crystal, symmetry, system, experimental value, method, result
Nb₄Rh, #166, -, -, r²SCAN, cell volume per atom 17.1 Å3/atom
ordered Ba₀.₈Ca₀.₂TiO₃, #123, -, -, r2SCAN+U, density 5.67 g cm⁻³; E_hull (compound itself excluded from the hull) 20 meV/atom
TiSnO₃, #87, -, -, r²SCAN, cell volume per atom 14.4 Å3/atom
scheelite-type barium molybdate, #88, -, "optical gap = 4.43 eV (at an unstated temperature, by optical absorption, on a single crystal)", r2SCANh, calculated band gap 5.44 eV
CdAsP, P43212, (001) surface, -, RPBE, RPBE ΔE_ads(*C) 4.24 eV
α-copper(II) orthovanadate, #2, -, bulk modulus = 52 GPa (high-pressure synchrotron X-ray diffraction), r2SCAN+U, bulk modulus B 78 GPa
Rb2Pd(BrO3)6, R-3, (10-11) surface, -, r²SCAN, H₂O adsorption energy E_ads from the exchange-correlation functional used in this trial -0.56 eV
V3Mo2O12, Pbcn, -, -, r²SCAN, E_f -2.35 eV/atom
Sr2GdMoO6, P21/c, -, -, r2SCAN+U, bulk modulus B 141 GPa
BaAs2O6, C2/c, -, -, HSE, cell volume per atom 14.3 Å3/atom
Cu₆ZnAl₃, #11, -, -, r²SCAN, density 7.01 g cm⁻³; E_hull (compound itself excluded from the hull) 14 meV/atom; atomization energy per atom 3.76 eV/atom; electronic density of states at the Fermi level N(EF) 0.25 per eV per atom
ScCr8Ti7F48, P-1, -, -, r2SCAN+U, modulus of rigidity (G) 30 GPa; E 67 GPa